DFT results

Within DFT (r2SCAN), Pb3Sn2S4Se in R3m (+1.6% biaxial strain in the (0001) plane) (remark: without LO-TO splitting) is found to have a top optical phonon of 229 cm-1.
TiNbGa₂As₂ in P4mm was studied in DFT (r2SCAN) (remark: without LO-TO splitting), where its top optical phonon equals 269 cm-1.
Within DFT (r2SCAN), CoCu₈ in I4/mmm (remark: without LO-TO splitting) is found to have a top optical phonon of 241 cm-1.
Ag2YGaSe4 in I-4 was studied in PBE0 (remark: without LO-TO splitting), where its top optical phonon equals 237 cm-1.
BaCa3Ge8 in R32 was studied in N12 (remark: without LO-TO splitting), where its top optical phonon equals 249 cm-1.
Within DFT (PBEsol), Ag2GeS3 in Cc (+0.5% biaxial strain in the (010) plane) (remark: without LO-TO splitting) is found to have a top optical phonon of 398 cm-1.
Within PET-OMAD-S (machine-learned potential), C11b Ti₂Pd (remark: without LO-TO splitting) is found to have a top optical phonon of 310 cm-1.
Within PET-OMAD-S (machine-learned potential), Cs₂MgPbS₄ in I4̄2m (remark: without LO-TO splitting) is found to have a top optical phonon of 321 cm-1.
Within MACE-MPA-0 (machine-learned potential), Heusler TiCo₂Ge (fixed TiCo₂Si cell) (remark: without LO-TO splitting) is found to have a top optical phonon of 275 cm-1.
Within PET-OMat-S (machine-learned potential), Hg₂CdZnO₄ in I4̄2m (remark: without LO-TO splitting) is found to have a top optical phonon of 465 cm-1.
Within DFT (r2SCAN), CaCu₂P₂ in I4/mmm (remark: without LO-TO splitting) is found to have a top optical phonon of 374 cm-1.
Within GFN1-xTB (tight binding), SiSn in Cm (at p = 1.5 GPa) (remark: doubtful: this method may have relaxed the cell to another structure than the given one; without LO-TO splitting) is found to have a top optical phonon of 488 cm-1.
Within DFT (PBEsol), Cd₂Zn₃S₂Se₃ in R3m (remark: without LO-TO splitting) is found to have a top optical phonon of 322 cm-1.
Within DFT (r2SCAN), Cs₅AgCl₄ in I4/mmm (uniaxially strained by -0.8% along [001]) (remark: without LO-TO splitting) is found to have a top optical phonon of 139 cm-1.
Within PET-OMAD-S (machine-learned potential), Li₂GeMoN₄ in I4̄ ((001) plane strained biaxially by -1%) (remark: without LO-TO splitting) is found to have a top optical phonon of 904 cm-1.
Mg2GeSiAs4 in I-42m was studied in PET-MAD-S 1.6 (machine-learned potential) (remark: without LO-TO splitting), where its top optical phonon equals 390 cm-1.
In₄N₂PAs in P3m1 was studied in DFT (PBEsol) (remark: without LO-TO splitting), where its top optical phonon equals 508 cm-1.
Within DFT (r2SCAN), antiperovskite Ti₃AlC ((001) plane strained biaxially by +1.2%) (remark: without LO-TO splitting) is found to have a top optical phonon of 704 cm-1.
ZrPt₂S₂Te₄ in P3m1 (at p = 0.5 GPa) was studied in rVV10 (remark: without LO-TO splitting), where its top optical phonon equals 278 cm-1.
Within DFT (PBEsol), CaWF6 in Fm-3m (remark: without LO-TO splitting) is found to have a top optical phonon of 652 cm-1.
SrTa₂Si₂C in P4/mmm was studied in DFT (PBEsol) (remark: without LO-TO splitting), where its top optical phonon equals 670 cm-1.
rock-salt BaO in Fm3̄m (at p = 2 GPa) was studied in DFT (r2SCAN) (remark: without LO-TO splitting), where its top optical phonon equals 119 cm-1. Measurements on BaO (Fm-3m) at ambient pressure find a highest zone-centre phonon of 146 cm⁻¹ (infrared TO mode).
LuHAt₂ in P6₃/mmc was studied in PET-MAD-S 1.6+D3(BJ) (machine-learned potential) (remark: without LO-TO splitting), where its top optical phonon equals 892 cm-1.
Within MACE-MPA-0 (machine-learned potential), NaMgIrH6 in F-43m (remark: without LO-TO splitting) is found to have a top optical phonon of 2082 cm-1.